{"formula": "NiCa2LiN2", "sg": "Pmmm, orthorhombic", "case": "double counting: following, bands: r2scan, kelvin: 600, wavelength: 5000", "xc": "r²SCAN+DMFT at 600 K with no U on the anions", "PM-phase bandgap Eg in the DMFT calculation of optical spectra [eV]": 0.0, "DMFT reflectance at 5000 nm [%]": 71, "DMFT-calculated linear absorption coefficient for 5000 nm light [per μm]": 23.6, "DMFT optical conductivity integrated up to 0.5 eV, normalized to the band-structure value [%]": 78, "share of incident solar energy absorbed by a flat surface in DMFT [%]": 73, "T_vis of a 10 nm metal film from DMFT [%]": 73}
{"formula": "Co4Na3As4", "sg": "I-43m, cubic", "case": "double counting: fixed, bands: r2scan, kelvin: 600, wavelength: 5000", "xc": "r²SCAN+DMFT at 600 K with no U on the anions and a fixed double counting", "PM-phase bandgap Eg in the DMFT calculation of optical spectra [eV]": 0.0, "DMFT reflectance at 5000 nm [%]": 78, "DMFT-calculated linear absorption coefficient for 5000 nm light [per μm]": 18.9, "DMFT optical conductivity integrated up to 0.5 eV, normalized to the band-structure value [%]": 105, "share of incident solar energy absorbed by a flat surface in DMFT [%]": 46, "T_vis of a 10 nm metal film from DMFT [%]": 33}
{"formula": "Ti2ScN3", "sg": "Immm, orthorhombic", "case": "double counting: following, bands: r2scan, kelvin: 600, wavelength: 633", "xc": "r²SCAN+DMFT at 600 K with no U on the anions", "PM-phase bandgap Eg in the DMFT calculation of optical spectra [eV]": 0.0, "DMFT reflectance at 633 nm [%]": 69, "DMFT-calculated linear absorption coefficient for 633 nm light [per μm]": 40.7, "DMFT optical conductivity integrated up to 0.5 eV, normalized to the band-structure value [%]": 95, "DMFT solar absorptance of a flat metal surface [%]": 35, "T_vis of a 10 nm metal film from DMFT [%]": 79}
{"formula": "Ti2Hf2N5", "sg": "Cmcm, orthorhombic", "case": "double counting: following, bands: r2scan, kelvin: 600, wavelength: 5000", "xc": "r²SCAN+DMFT at 600 K with no U on the anions", "PM-phase bandgap Eg in the DMFT calculation of optical spectra [eV]": 0.0, "DMFT reflectance at 5000 nm [%]": 83, "DMFT-calculated linear absorption coefficient for 5000 nm light [per μm]": 26.4, "DMFT optical conductivity integrated up to 0.5 eV, normalized to the band-structure value [%]": 97, "share of incident solar energy absorbed by a flat surface in DMFT [%]": 68, "T_vis of a 10 nm metal film from DMFT [%]": 65}
{"formula": "Mn2HTe", "sg": "P2_1, monoclinic", "case": "double counting: fixed, bands: r2scan, kelvin: 600, wavelength: 5000", "xc": "r²SCAN+DMFT at 600 K with no U on the anions and a fixed double counting", "PM-phase bandgap Eg in the DMFT calculation of optical spectra [eV]": 0.0, "DMFT reflectance at 5000 nm [%]": 64, "DMFT-calculated linear absorption coefficient for 5000 nm light [per μm]": 11.8, "DMFT optical conductivity integrated up to 0.5 eV, normalized to the band-structure value [%]": 49, "share of incident solar energy absorbed by a flat surface in DMFT [%]": 62, "T_vis of a 10 nm metal film from DMFT [%]": 48}
{"formula": "MnCuAs (copper manganese arsenide)", "sg": "Pnma, orthorhombic", "case": "double counting: fixed, bands: r2scan, kelvin: 600, wavelength: 5000", "xc": "r²SCAN+DMFT at 600 K with no U on the anions and a fixed double counting", "remark": "as a metal, which may be false", "PM-phase bandgap Eg in the DMFT calculation of optical spectra [eV]": 0.0, "DMFT reflectance at 5000 nm [%]": 73, "DMFT-calculated linear absorption coefficient for 5000 nm light [per μm]": 15.5, "DMFT optical conductivity integrated up to 0.5 eV, normalized to the band-structure value [%]": 83, "share of incident solar energy absorbed by a flat surface in DMFT [%]": 47, "T_vis of a 10 nm metal film from DMFT [%]": 33}
{"formula": "Co2CsAs2", "sg": "I4/mmm, tetragonal", "case": "double counting: fixed, bands: r2scan, kelvin: 600, wavelength: 5000", "xc": "r²SCAN+DMFT at 600 K with no U on the anions and a fixed double counting", "PM-phase bandgap Eg in the DMFT calculation of optical spectra [eV]": 0.0, "DMFT reflectance at 5000 nm [%]": 81, "DMFT-calculated linear absorption coefficient for 5000 nm light [per μm]": 26.4, "share of incident solar energy absorbed by a flat surface in DMFT [%]": 58, "T_vis of a 10 nm metal film from DMFT [%]": 51}
{"formula": "V2MgN3", "sg": "R-3m, rhombohedral", "case": "double counting: following, bands: r2scan, kelvin: 600, wavelength: 5000", "xc": "r²SCAN+DMFT at 600 K with no U on the anions", "PM-phase bandgap Eg in the DMFT calculation of optical spectra [eV]": 0.0, "DMFT reflectance at 5000 nm [%]": 83, "DMFT-calculated linear absorption coefficient for 5000 nm light [per μm]": 21.8, "DMFT optical conductivity integrated up to 0.5 eV, normalized to the band-structure value [%]": 84, "share of incident solar energy absorbed by a flat surface in DMFT [%]": 60, "T_vis of a 10 nm metal film from DMFT [%]": 37}
{"formula": "KCo2As2", "sg": "I4/mmm", "case": "double counting: fixed, bands: r2scan, kelvin: 600, wavelength: 5000", "xc": "r²SCAN+DMFT at 600 K with no U on the anions and a fixed double counting", "PM-phase bandgap Eg in the DMFT calculation of optical spectra [eV]": 0.0, "DMFT reflectance at 5000 nm [%]": 83, "DMFT-calculated linear absorption coefficient for 5000 nm light [per μm]": 27.7, "DMFT optical conductivity integrated up to 0.5 eV, normalized to the band-structure value [%]": 97, "share of incident solar energy absorbed by a flat surface in DMFT [%]": 55, "T_vis of a 10 nm metal film from DMFT [%]": 46, "observed": "KCo2As2 (I4/mmm): band gap = 0 eV (a metal, no gap)"}
{"formula": "Sr3Ti3O8", "sg": "Pmmm", "case": "double counting: following, bands: r2scan, kelvin: 600, wavelength: 633", "xc": "r²SCAN+DMFT at 600 K with no U on the anions", "PM-phase bandgap Eg in the DMFT calculation of optical spectra [eV]": 0.0, "DMFT reflectance at 633 nm [%]": 12, "DMFT-calculated linear absorption coefficient for 633 nm light [per μm]": 3.9, "DMFT optical conductivity integrated up to 0.5 eV, normalized to the band-structure value [%]": 85, "DMFT solar absorptance of a flat metal surface [%]": 75, "daylight transmittance at a film thickness of 10 nm from dynamical mean-field theory [%]": 94}
{"formula": "FeMnB6", "sg": "Cm, monoclinic", "case": "double counting: fixed, bands: r2scan, kelvin: 600, wavelength: 5000", "xc": "r²SCAN+DMFT at 600 K with a fixed double counting", "PM-phase bandgap Eg in the DMFT calculation of optical spectra [eV]": 0.0, "DMFT reflectance at 5000 nm [%]": 72, "DMFT-calculated linear absorption coefficient for 5000 nm light [per μm]": 24.0, "DMFT optical conductivity integrated up to 0.5 eV, normalized to the band-structure value [%]": 94, "share of incident solar energy absorbed by a flat surface in DMFT [%]": 53, "T_vis of a 10 nm metal film from DMFT [%]": 27}
{"formula": "Ti5Li2N7", "sg": "C2/m, monoclinic", "case": "double counting: following, bands: r2scan, kelvin: 600, wavelength: 5000", "xc": "r²SCAN+DMFT at 600 K with no U on the anions", "PM-phase bandgap Eg in the DMFT calculation of optical spectra [eV]": 0.0, "DMFT reflectance at 5000 nm [%]": 91, "DMFT-calculated linear absorption coefficient for 5000 nm light [per μm]": 27.8, "DMFT optical conductivity integrated up to 0.5 eV, normalized to the band-structure value [%]": 90, "share of incident solar energy absorbed by a flat surface in DMFT [%]": 68, "T_vis of a 10 nm metal film from DMFT [%]": 53}